formula	symmetry	case	functional	remark	volume [Å³/atom]	experiment
α-quartz silica	P3<sub>2</sub>21	+2.4% biaxial strain in the (0001) plane	Tersoff (force field)	-	14.0	unstrained SiO2 (P3221): volume 12.57 Å³/atom (diffraction)
thorium monophosphide (ThP)	Pm-3m	-	PET-OMat-S (machine-learned potential)	-	22.4	ThP (Fm-3m): volume 24.62 Å³/atom (diffraction)
Cd4ZnSe5	I-4m2	-0.8% uniaxial strain along [001]	PBEsol	-	27.0	-
thorium diantimonide (ThSb<sub>2</sub>)	P4/nmm	-	PBEsol	-	28.6	volume 28.97 Å³/atom (diffraction)
MnRu<sub>11</sub>C<sub>4</sub>	Amm2	-	PBE	-	11.7	-
zincblende SiGe	F-43m	+2% uniaxial strain along [111]	GFN1-xTB (tight binding)	-	23.4	-
potassium calcium iodide (KCaI<sub>3</sub>)	P4/mbm	-	r²SCAN	-	43.9	-
Pb<sub>4</sub>S<sub>2</sub>SeTe	Pmm2	at 1 GPa	rev-vdW-DF2	-	28.1	-
FeCoAs2O8	C2	-	PBE+U	-	9.8	-
GeNiSi	F-43m	-2% biaxial strain in the (001) plane	PBE	-	14.6	-
In<sub>6</sub>N<sub>5</sub>P	P3m1	-	GFN1-xTB (tight binding)	-	18.8	-
AlGa<sub>3</sub>N<sub>4</sub>	Pm	-	RPBE	-	11.8	-
Cd<sub>2</sub>ZnO<sub>3</sub>	Immm	-	MACE-MPA-0 (machine-learned potential)	-	12.4	-
Ag<sub>2</sub>MnSnS<sub>4</sub>	I-42m	+2% biaxial strain in the (001) plane	PBEsol	-	22.8	-
Cs2HgGeCl6	Amm2	+0.75% uniaxial strain along [001]	PBEsol	-	29.4	-
Ta3NbO10	Pm	-1.2% biaxial strain in the (010) plane	PBE	-	13.8	-
P<sub>3</sub>Sb	Pm	-	PET-OMat-S (machine-learned potential)	doubtful: it relaxed to a cell whose proportions differ from the given one's by over 8%	21.9	-
MnVP<sub>2</sub>Br<sub>2</sub>	Pm	-	PBEsol	-	17.6	-
Zn2Ge2C3	R3m	-	PBE	-	12.7	-
Sr<sub>2</sub>RuNbO<sub>6</sub>	P4/mmm	+2% uniaxial strain along [110]	MACE-MPA-0 (machine-learned potential)	-	13.4	-
SbTaO<sub>4</sub>	Cmmm	-	PBE	-	13.9	SbTaO4 (Pnna): volume 13.37 Å³/atom (diffraction)
LiGaSe2	Fdd2	-	PBE	-	24.2	LiGaSe2 (Pna21): volume 22.98 Å³/atom (diffraction)
HfGe<sub>2</sub>Si<sub>3</sub>N<sub>8</sub>	Cm	+1.6% uniaxial strain along [001]	PET-OMat-S (machine-learned potential)	-	10.1	-
C15 HfV2	Fd-3m	-	r2SCAN+SOC	-	16.1	volume 16.80 Å³/atom (diffraction)
TaTiCSi	R3m	-	LDA	-	13.0	-
Sc4InAlN6	C2/m	+2% uniaxial strain along [001]	PET-OMat-S (machine-learned potential)	-	11.4	-
Ni3Sb2PCl	C2	-2% uniaxial strain along [001]	PBEsol	-	16.4	-
rocksalt titanium nitride	-	+0.5% uniaxial strain along [110]	PBEsol	-	9.3	unstrained TiN (Fm-3m): volume 9.51 Å³/atom (diffraction)
Zr<sub>2</sub>PtNi	P4/mmm	-	EAM (force field)	doubtful: it relaxed to a cell whose proportions differ from the given one's by over 8%	17.7	-
half-Heusler yttrium platinum bismuthide	-	-	BLYP	-	26.8	-
BaTiO3	Amm2	-4.5% biaxial strain in the (010) plane	MACE-MPA-0 (machine-learned potential)	-	12.6	unstrained BaTiO3 (Amm2): volume 12.87 Å³/atom (diffraction)
wurtzite CdSe	P63mc	-1.5% uniaxial strain along [11-20]	Stillinger-Weber (force field)	-	27.5	unstrained CdSe (P63mc): volume 28.05 Å³/atom (diffraction)